Computed values

| Compound | Symmetry | Case | Method | Result | experiment |
|---|---|---|---|---|---|
| C20H28Br2O4 | P21/c | under 4 GPa | HSE06+D3 | lattice constant a 6.497 Å; length of lattice vector b 12.73 Å; cell parameter along the c axis 10.96 Å; mass per unit volume 1.921 g cm⁻³; average nearest-neighbor distance ⟨d_NN⟩ 1.187 Å; distance from bromine to the closest atom in its first coordination shell 1.857 Å | - |
| Cd2 Cs1 Li2 Rb1 Te4 | C222 | - | PBEsol | lattice constant a 6.457 Å; length of lattice vector b 15.31 Å; cell parameter along the c axis 6.454 Å; mass per unit volume 5.036 g cm⁻³; average nearest-neighbor distance ⟨d_NN⟩ 3.044 Å | - |
| C26H12Br4GaS14 | P21/m | +0.8% biaxial strain in the (001) plane | r2SCAN+D3(BJ) | lattice constant a 7.056 Å; length of lattice vector b 35.62 Å; cell parameter along the c axis 7.600 Å; mass per unit volume 2.114 g cm⁻³; average nearest-neighbor distance ⟨d_NN⟩ 1.425 Å; distance from bromine to the closest atom in its first coordination shell 2.332 Å | C26H12Br4GaS14 (P21/m): a = 7.073, b = 35.602, c = 7.661 Å (single crystal, 298.1 K, single-crystal X-ray diffraction, on the paper's own axes) |
| Bi4 Ge3 O12 | I4/mmm | +1.5% strain applied along the [110] axis | r2SCAN+D3(BJ) | lattice constant a 3.730 Å; cell parameter along the c axis 32.47 Å; mass per unit volume 9.159 g cm⁻³; average nearest-neighbor distance ⟨d_NN⟩ 2.000 Å; distance from oxygen to the closest atom in its first coordination shell 1.743 Å; distance from oxygen to the furthest atom in its first coordination sphere 2.274 Å | unstrained Bi4 Ge3 O12 (I-43d): density = 7.1 g/cm³ (single crystal) |